First-principles data

Crystal, Space group, Case, Theory, Result, experiment
Al₃Mo, #139, +0.8% uniaxial strain along [110], r2SCAN, cell volume per atom 15.0 Å3/atom, unstrained Al3Mo (Cm): volume = 15.11 Å³/atom (diffraction)
alpha-quartz silica, #154, +2.4% biaxial strain in the (0001) plane, HSE06@PBE, calculated band-gap energy 7.37 eV, "unstrained SiO2 (hexagonal, P3121): band gap = 8.9 eV (direct)"